DFT results

At the r2SCAN+D3(BJ) level, ordered GaTe0.125Se0.875 [P3m1, no. 156] (ε_[11-20] = +0.75%, uniaxial) shows a length of lattice vector a of 3.799 Å, a lattice constant c of 32.36 Å, a crystallographic density Dx of 5.059 g/cm3, an average nearest-neighbor distance ⟨dNN⟩ of 2.456 Å, a distance from tellurium to the closest atom in its first coordination shell of 2.590 Å and a first-shell Te bond distance (max.) of 2.592 Å.
At the DFT (PBEsol) level, Al2In3N4As [R3m, no. 160] shows a length of lattice vector a of 3.508 Å, a lattice constant c of 43.78 Å, a crystallographic density Dx of 5.651 g/cm3, an average nearest-neighbor distance ⟨dNN⟩ of 2.048 Å, a distance from indium to the closest atom in its first coordination shell of 2.136 Å and a first-shell In bond distance (max.) of 2.190 Å.
According to r2SCAN meta-GGA, 3R-AlCuO2 has a length of lattice vector a of 2.843 Å, a lattice constant c of 16.97 Å, a crystallographic density Dx of 5.137 g/cm3, an average nearest-neighbor distance ⟨dNN⟩ of 1.875 Å and a mean bond length at the Cu site for 2-fold coordination of 1.866 Å. As measured, it has a = 2.856, c = 16.94 Å (295 K, powder X-ray diffraction) and a density of 5.06 g/cm³ (delafossite).
At the r2SCAN meta-GGA level, half-Heusler CoMnTe (ε_[111] = +1.5%, uniaxial) shows a length of lattice vector a of 5.858 Å, a crystallographic density Dx of 7.981 g/cm3, an average nearest-neighbor distance ⟨dNN⟩ of 2.529 Å, a distance from manganese to the closest atom in its first coordination shell of 2.529 Å, a first-shell Mn bond distance (max.) of 2.560 Å and an average Poisson strain of -0.437 %.
According to r2SCAN meta-GGA, chalcopyrite CuBSe2 has a length of lattice vector a of 5.286 Å, a lattice constant c of 9.673 Å, a crystallographic density Dx of 5.708 g/cm3, an average nearest-neighbor distance ⟨dNN⟩ of 2.162 Å, a distance from boron to the closest atom in its first coordination shell of 2.090 Å and a first-shell B bond distance (max.) of 2.090 Å.
At the r2SCAN meta-GGA level, Sn2Ru2LaCa [P4mm, no. 99] shows a length of lattice vector a of 4.591 Å, a lattice constant c of 6.977 Å, a crystallographic density Dx of 6.983 g/cm3, an average nearest-neighbor distance ⟨dNN⟩ of 2.818 Å and a mean bond length at the Ru site for 4-fold coordination of 2.684 Å.
At the r2SCAN meta-GGA level, 4H-Ge ((11-20) plane strained biaxially by +1.2%) shows a length of lattice vector a of 4.035 Å, a lattice constant c of 13.30 Å, a crystallographic density Dx of 5.188 g/cm3, an average nearest-neighbor distance ⟨dNN⟩ of 2.463 Å, a distance from germanium to the closest atom in its first coordination shell of 2.463 Å and a first-shell Ge bond distance (max.) of 2.498 Å. Measurements on unstrained Ge (4-layer polytype, P63/mmc) find a = 3.99, c = 13.107 Å (powder X-ray diffraction refinement). Measurements on unstrained Ge (diamond, Fd-3m) find a density of 5.32 g/cm³ (298 K).
According to r2SCAN meta-GGA, Al2SbAs [P4/mmm] (+1.2% uniaxial strain along [110]) has a length of lattice vector a of 3.930 Å, a lattice constant c of 5.474 Å, a crystallographic density Dx of 4.922 g/cm3, an average nearest-neighbor distance ⟨dNN⟩ of 2.737 Å, a distance from aluminum to the closest atom in its first coordination shell of 2.737 Å and a first-shell Al bond distance (max.) of 2.801 Å.
At the r2SCAN meta-GGA level, Ni3CoLa4Ca2 [Cm, no. 8] ((001) plane strained biaxially by +1%) shows a length of lattice vector a of 8.206 Å, a lattice parameter b of 7.827 Å, a lattice constant c of 8.580 Å, a crystallographic density Dx of 5.404 g/cm3, an average nearest-neighbor distance ⟨dNN⟩ of 2.865 Å and a distance from calcium to the closest atom in its first coordination shell of 3.332 Å.
According to r2SCAN meta-GGA, Ti3Pb2O8 [C2/m, no. 12] has a length of lattice vector a of 12.41 Å, a lattice parameter b of 6.006 Å, a lattice constant c of 5.145 Å, a crystallographic density Dx of 6.310 g/cm3, an average nearest-neighbor distance ⟨dNN⟩ of 1.998 Å and a conventional-cell β of 109.7 deg.
According to r2SCAN meta-GGA, Na3TeF [Pm-3m] (+3.6% uniaxial strain along [111]) has a length of lattice vector a of 4.703 Å, a crystallographic density Dx of 3.446 g/cm3, an average nearest-neighbor distance ⟨dNN⟩ of 2.536 Å, a distance from fluorine to the closest atom in its first coordination shell of 2.351 Å, a first-shell F bond distance (max.) of 2.351 Å and an average Poisson strain of -0.708 %. In the lab, unstrained Na3TeF (Pm-3m) shows a = 4.703 Å (powder, X-ray diffraction).
At the r2SCAN meta-GGA level, GaSrB2O6 [R-3, no. 148] ((0001) plane strained biaxially by +1%) shows a length of lattice vector a of 4.905 Å, a lattice constant c of 16.40 Å, a crystallographic density Dx of 4.008 g/cm3, an average nearest-neighbor distance ⟨dNN⟩ of 1.548 Å, a distance from gallium to the closest atom in its first coordination shell of 1.979 Å and a first-shell Ga bond distance (max.) of 1.979 Å.
According to r2SCAN meta-GGA, CaPdCuGa [R3m] has a length of lattice vector a of 4.307 Å, a lattice constant c of 14.78 Å, a crystallographic density Dx of 5.870 g/cm3 and an average nearest-neighbor distance ⟨dNN⟩ of 2.601 Å.
According to HSE06+D3, AgHS [Aem2, no. 39] ((100) plane strained biaxially by -0.75%) has a length of lattice vector a of 4.771 Å, a lattice parameter b of 7.516 Å, a lattice constant c of 6.371 Å, a crystallographic density Dx of 4.098 g/cm3, an average nearest-neighbor distance ⟨dNN⟩ of 1.689 Å and a distance from silver to the closest atom in its first coordination shell of 2.368 Å.
At the r2SCAN meta-GGA level, ordered Hf0.75Zr0.25C [P-6m2, no. 187] shows a length of lattice vector a of 3.326 Å, a lattice constant c of 10.52 Å, a crystallographic density Dx of 11.12 g/cm3 and an average nearest-neighbor distance ⟨dNN⟩ of 2.320 Å.
According to r2SCAN meta-GGA, scheelite-type VScO4 [I4_1/a, no. 88] has a length of lattice vector a of 4.865 Å, a lattice constant c of 10.63 Å, a crystallographic density Dx of 4.221 g/cm3, an average nearest-neighbor distance ⟨dNN⟩ of 1.810 Å and a d_min(V–any atom) of 1.732 Å. Experiment gives VScO4 (I41/amd) a density of 3600 kg/m³.